Calculated properties

Task: estimate the hybrid DFT (HSE06) result for half-Heusler TiCoAs.
Answer: incompressibility 190 GPa

As measured, undoped LiO (P63/mmc) has an optical gap of 3.0 eV (powder, 295 K, UV/Vis diffuse reflectance).
Task: estimate the DFT-PBEsol result for As substituting for O in hexagonal LiO (P63/mmc) (2.78% As).
Answer: computed largest eigenvalue gap in the neighborhood of the Fermi level 0.875 eV and computed electronic gap between occupied and empty levels 0.000 eV

Q: What does hybrid DFT (HSE06) give for Bi3InS6 (P21/m)?
A: The computed bandgap energy is 1.34 eV.

Q: What does DFT (r2SCAN) give for the (001) surface of Ca2RhN2 (I4/mmm) (6.1 Å film)?
A: The DOS within ~0.2 eV of E_F is 0.850 states/eV per atom.